Calculated properties

- (100)-oriented Al4GaSb5 surface (I-4m2, No. 119), thickness t = 8.7 Å: HSE electron affinity χ 3.89 eV
- (100)-oriented SnPbO3 surface (C2/m, No. 12), thickness t = 18.8 Å: HSE computed band gap 3.11 eV [experiment: bulk SnPbO3 (Fd-3m): band gap 2.8 eV (powder, UV-vis diffuse reflectance)]
- Hf6In2N (Fm-3m): HSE mean density of states in a window of roughly ±0.4 eV centred on EF 0.599 states/eV per atom
- (010)-oriented GaNi4Ta surface (C2/m, No. 12), thickness t = 3.9 Å: PET-OMat-S (machine-learned potential) surface formation energy 2.27 J m-2
- MnBiO4 (I41/amd): HISS maximum local spin moment 1.782 μB
- (100)-oriented InPd2Ti2 surface (P4/mbm, No. 127), thickness t = 11.0 Å: HISS work function φ 3.78 eV
- (10-10)-oriented wurtzite LiBr surface (P63mc, No. 186), thickness t = 7.2 Å: LDA valence band maximum below the vacuum level 7.55 eV
- Sr3BaSe3Te (Immm, No. 71): HSE bulk modulus K 39 GPa
- YNiGa2 (Cmcm): GGA-PBEsol volume 16.7 Å³/atom [experiment: volume 17.18 Å³/atom (diffraction)]
- In3AgTi12 (P4/mmm, No. 123), Si replacing In (SiIn) (site 2 of 2), 1 out of 6: vdW-DF-C09 mean density of states in a window of roughly ±0.4 eV centred on EF 1.325 states/eV per atom
- AlZnCuPd (P4mm, No. 99): HISS mean density of states in a window of roughly ±0.2 eV centred on EF 0.215 states/eV per atom, average electron speed at the Fermi level 12.77 10⁵ m/s
- (10-10)-oriented Sn2In3RhSr3 surface (P-62m, No. 189), thickness t = 6.7 Å: GGA-PBEsol mean density of states in a window of roughly ±0.2 eV centred on EF 1.144 states/eV per atom
- NiMg5 (P4/mmm, No. 123): PET-OMat-S (machine-learned potential) (remark: without LO-TO splitting) highest-frequency Γ mode without LO–TO splitting 277 cm⁻¹
- In5Ti2 (P4/mbm, No. 127): LDA mean density of states in a window of roughly ±0.4 eV centred on EF 0.695 states/eV per atom
- FeAgI4 (I-4, No. 82), Se replacing I (SeI), x_Se = 5%: r²SCANh (remark: not the ground state) total spin magnetic moment of the cell 24 μB, maximum local spin moment 3.757 μB
- Al4Ga2La (Cmmm, No. 65): LDA mean density of states in a window of roughly ±0.2 eV centred on EF 0.539 states/eV per atom
- Ga3AlN4 (P3m1), C substituting for N (site 8 of 8), 4.17% C: GGA-PBEsol (remark: doubtful: the moment doesn't fit the electron count, so bands are partly filled on this k-mesh) computed largest spacing between adjacent energy levels near the Fermi level 2.064 eV, computed energy gap between occupied and unoccupied states 0.000 eV [experiment: Al0.25Ga0.75N (alloy, amorphous): optical gap 4.1 eV (film, from transmission cutoff near 300 nm, UV-visible transmission)]
- CsHg2GaTe4 (I222), (001) surface, 4.7 Å film: HSE surface formation energy 0.08 J m-2
- perovskite CuRbF3 (I4/mcm, No. 140): TASK mean density of states in a window of roughly ±0.4 eV centred on EF 0.285 states/eV per atom
- Zn12In (I4/mmm): PET-OMat-S (machine-learned potential) (remark: doubtful: it relaxed to a cell whose proportions differ from the given one's by over 8%) formation energy 0.05 eV atom⁻¹
- CuNiBa2 (R3m, No. 160): GGA-PBEsol lowest q = 0 optical phonon frequency ν_opt (minus sign if imaginary) 48.64 cm⁻¹
- Ga2In3P2As3 (Imm2, No. 44): HSE computed largest spacing between adjacent energy levels near the Fermi level 0.945 eV, computed energy gap between occupied and unoccupied states 0.945 eV
- MgKAsO4 (C2, No. 5): GGA-PBEsol computed band gap 3.90 eV
- Hf4NbC2N3 (I4mm): r²SCAN+SOC mean density of states in a window of roughly ±0.4 eV centred on EF 0.285 states/eV per atom
- (001)-oriented Hf2N surface (Pnnm, No. 58), thickness t = 8.0 Å: HSE (remark: doubtful: it includes the strain energy of another functional's geometry) surface formation energy 2.53 J m-2
- Ni3AuSb8 (R-3), (0001) surface, 10.9 Å film: GGA-PBEsol mean density of states in a window of roughly ±0.2 eV centred on EF 0.547 states/eV per atom
- Y2NiGe3 (P6/mmm): GGA-PBEsol volume 19.1 Å³/atom
- (11-20)-oriented Nb3ZrC3 surface (R3m, No. 160), thickness t = 6.3 Å: GGA-PBEsol work function φ 3.49 eV
- BaAuIn2Ge (I4mm): PET-OMAD-S (machine-learned potential) G_Hill 26.89 GPa, Young's modulus (Voigt–Reuss–Hill average) 69.18 GPa, c11 81.29 GPa, c12 33.40 GPa, c13 42.19 GPa, c33 89.84 GPa
- PdIrCa3Sr2 (P-1, No. 2): SOGGA11 (remark: doubtful: it includes the strain energy of another functional's geometry) ΔH_mix relative to Sr2Ca3Ir2 (C2/m) and Sr2Ca3Pd2 (C2/m) -11.03 meV/atom
- Cu2NbZrSi4 (P4mm, No. 99): r²SCAN+SOC mean density of states in a window of roughly ±0.4 eV centred on EF 0.203 states/eV per atom
- Al2S2Te (I41md, No. 109): r²SCAN reciprocal of the direction-averaged inverse hole effective mass 1.756 m₀, G_Hill 23.17 GPa, Young's modulus (Voigt–Reuss–Hill average) 55.85 GPa, c11 70.37 GPa, c12 10.24 GPa, c13 16.51 GPa